{"compound": "FeBi6Ti4O18", "space_group": "Fmm2, No. 42", "method": "PBE+U", "largest spin moment on one atom [μB]": 3.710}
{"compound": "RuNbO4", "space_group": "Cmmm, No. 65", "system": "at 10 GPa", "method": "BLYP", "remark": "doubtful", "largest spin moment on one atom [μB]": 0.000}
{"compound": "SnFe2F6", "space_group": "P42/mnm, No. 136", "method": "r²SCAN", "largest spin moment on one atom [μB]": 3.690}
{"compound": "pyrophanite (manganese(II) titanate)", "system": "+3.38% shear strain between [1-100] and [11-20]", "method": "LDA", "largest spin moment on one atom [μB]": 4.570, "observed": "unstrained MnTiO3 (R-3): ordered moment 4.529 μB (for Mn, 5 K, neutron powder diffraction)"}
{"compound": "Ba3CrTaO7", "space_group": "I4mm, No. 107", "method": "r²SCAN", "largest spin moment on one atom [μB]": 2.800}
{"compound": "TiVO4", "space_group": "I41md, No. 109", "method": "PBE+U", "largest spin moment on one atom [μB]": 1.008}
{"compound": "CuAlCr4S8", "space_group": "F-43m", "system": "at 9 GPa", "method": "GGA-PBE", "largest spin moment on one atom [μB]": 2.826, "observed": "CuAlCr4S8 (F-43m) at ambient pressure: ordered moment 2.2 μB (for Cr, 2 K, powder neutron diffraction)"}
{"compound": "cubic lanthanum cobalt oxide", "system": "at 7.5 GPa", "method": "WC", "remark": "doubtful", "largest spin moment on one atom [μB]": 1.320}
{"compound": "monoclinic MnSb2S4", "system": "-1.5% biaxial strain in the (001) plane", "method": "rev-vdW-DF2", "largest spin moment on one atom [μB]": 4.175, "energy relative to the unstrained cell [meV/atom]": 2.876, "mean in-plane stress, positive in tension [GPa]": -1.305}
{"compound": "R-phase BFO", "system": "+2% uniaxial strain along [0001]", "method": "PBE+U", "largest spin moment on one atom [μB]": 4.128, "observed": "unstrained BiFeO3 (R3c): ordered moment 3.75 μB (for Fe)"}
{"compound": "MnTa2O7", "space_group": "Cm, No. 8", "method": "r²SCAN", "largest spin moment on one atom [μB]": 2.840}
{"compound": "MnCr2O4", "space_group": "F-43m", "system": "-1% biaxial strain in the (001) plane", "method": "r²SCAN", "largest spin moment on one atom [μB]": 3.923}